TiMnTe4 (C2/m) / r2SCAN+rVV10 / net spin moment: 0.56 μB per atom
rock salt magnesium sulfide (Fm$\bar{3}$m) / AM05 / atomic volume: 17.4 Å³ per atom; vs measured: volume 17.61 Å³/atom (diffraction)
Ni$_5$Mn$_2$Sb (I4/mmm) / r2SCAN meta-GGA / electronic density of states near the Fermi level (within about 0.2 eV): 0.523 states/eV per atom / Voigt–Reuss–Hill shear modulus: 82.71 GPa / Young's modulus (Voigt–Reuss–Hill average): 213.2 GPa / maximum site-projected spin moment: 3.695 Bohr magnetons / isotropic Poisson ratio (VRH): 0.289 / longitudinal sound velocity v$_l$ (polycrystalline): 5.591 km/s
TiMn$_2$In (P4/mmm), lattice parameters set to TiMn$_2$Al values / DFT (PBEsol) (remark: doubtful) / orbital magnetic moment μ$_L$ of the most magnetic species: 0.020 Bohr magnetons
ordered In$_{0.5}$Ga$_{0.25}$Al$_{0.25}$N (Imm2), (001)-plane biaxial strain: +1% / HSE06 hybrid DFT / atomic volume: 13.3 Å³ per atom
ordered IrGa$_{0.2}$Al$_{0.8}$ (P4/mmm) / DFT (PBEsol) / atomic volume: 13.4 Å³ per atom
Pt$_3$In (I4/mmm) / HSE12s / electronic density of states near the Fermi level (within about 0.2 eV): 0.562 states/eV per atom / avg. Fermi velocity v$_F$: 5.242 10⁵ m/s / Voigt–Reuss–Hill shear modulus: 48.56 GPa / Young's modulus (Voigt–Reuss–Hill average): 135.4 GPa / second-order elastic constant C$_{11}$: 259.8 GPa / second-order elastic constant C$_{12}$: 166.7 GPa
SrRu2Sn2 (I4/mmm) / DFT-LDA / electronic density of states near the Fermi level (within about 0.2 eV): 0.566 states/eV per atom
MgCd$_2$SeTe$_2$ (Immm) / DFT (PBEsol) / unit cell dimension a: 4.144 Å / unit cell dimension b: 5.816 Å / c: 12.50 Å / ρ: 6.431 g/cm³ / mean nearest-neighbor separation: 2.867 Å
RuPt3Al4 (P4/mmm) / MACE-MPA-0 (machine-learned potential) / atomic volume: 14.2 Å³ per atom
C$_2$H$_7$N$_3$O$_2$ (P$\bar{1}$), (010)-plane biaxial strain: -2.4% / rVV10 / elastic strain energy: 1.005 meV per atom / average in-plane stress (tensile positive): -0.922 GPa
Sc$_4$CoAg$_3$ (P4/mmm), uniaxially strained by +3.6% along [001] / AM05 / net spin moment: 0.00 μB per atom
HfRhIn$_5$ (P4/mmm) / HSE06 hybrid DFT / B$_0$: 94 GPa
Ca$_2$AlTaO$_6$ (Fm$\bar{3}$m), lattice parameters set to Sr$_2$AlTaO$_6$ values / HSE06 hybrid DFT / mean nearest-neighbor separation: 2.088 Å / average of the 12 shortest interatomic distances from the Ca site: 2.752 Å
Ga$_2$Al$_2$NP$_3$ (Cm), (100)-plane biaxial strain: -1% / r2SCAN meta-GGA / atomic volume: 17.2 Å³ per atom
NaAg2YCl6 (R3) / DFT (PBEsol) / second-order elastic constant C$_{13}$: 29.37 GPa / second-order elastic constant C$_{33}$: 42.77 GPa / second-order elastic constant C$_{44}$: 7.89 GPa / isotropic Poisson ratio (VRH): 0.403 / longitudinal sound velocity v$_l$ (polycrystalline): 3.437 km/s / S-wave velocity of the polycrystalline material: 1.389 km/s
TaTi$_3$Si$_4$C$_8$ (R3m), P = 2 GPa / PET-OMAD-S (machine-learned potential) / atomic volume: 11.7 Å³ per atom
C6H14As4O4Te2 (P-1) / rVV10 (remark: without LO-TO splitting) / highest optical phonon frequency at Γ: 3095 cm⁻¹
ordered Hf$_{0.75}$Zr$_{0.25}$N (Pm$\bar{3}$m) / DFT (PBEsol) / ΔE$_f$: -1.98 eV/atom
ordered MoS$_{0.5}$Se$_{1.5}$ (P3m1) / r2SCAN+D3(BJ) / unit cell dimension a: 3.268 Å / c: 12.83 Å / ρ: 6.452 g/cm³ / mean nearest-neighbor separation: 2.486 Å
Hf$_2$SnSe$_6$ (C2/m), lattice parameters set to Hf$_2$TiSe$_6$ values / DFT-LDA (remark: doubtful: the gap is so narrow that the bands may be crossed or inverted) / calculated smallest valence-to-conduction band gap at the same k-point: 0.410 eV
EuPd$_5$ (F$\bar{4}$3m) / PET-OMat-S (machine-learned potential) / longitudinal sound velocity v$_l$ (polycrystalline): 3.877 km/s / S-wave velocity of the polycrystalline material: 1.841 km/s / Debye temperature derived from elastic moduli: 234.6 K
Ca$_3$HfTiO$_7$ (I4mm), P = 8 GPa / HSE06 hybrid DFT / calculated smallest valence-to-conduction band gap at the same k-point: 3.786 eV
IrSnSe$_4$ (P2/m) / rVV10 / ΔE$_f$: -0.32 eV/atom
In$_2$Ga$_5$N$_7$ (R3m) / DFT-LDA / electron effective mass: 0.09 m_0
Fe$_7$Ni (Cmmm), (001)-plane biaxial strain: +2.4% / DFT (PBEsol) (remark: doubtful) / elastic strain energy: 13.11 meV per atom
Zr2O (P42/mnm) / DFT-LDA / electronic density of states near the Fermi level (within about 0.2 eV): 0.503 states/eV per atom
AgPtCuAl5 (P4mm) / HSE12 / electronic density of states near the Fermi level (within about 0.2 eV): 0.231 states/eV per atom
BaAl$_2$HfO$_6$ (P4/mmm) / mBJ / harmonic mean of the directional hole effective masses: 2.453 m_0
Mg$_3$CrO$_6$ (R3) / MACE-MPA-0 (machine-learned potential) / lowest optical phonon frequency at Γ (imaginary shown as negative): 157.3 cm⁻¹
YAuSTe (R$\bar{3}$m), lattice parameters set to LaAuSTe values / r2SCAN+D3(BJ) / calculated energy gap: 0.00 eV
FeGaI$_6$ (Cm), P = 0.5 GPa / rev-vdW-DF2 / calculated energy gap: 0.27 eV